YbNiIn2 (Cmcm): calculated and measured properties

Volume. Calculations give 21.57 Å³/atom with MACE-MPA-0 (machine-learned potential), 20.72 Å³/atom with r2SCAN and 20.17 Å³/atom with PBEsol. Experiment gives 21.08 Å³/atom (diffraction).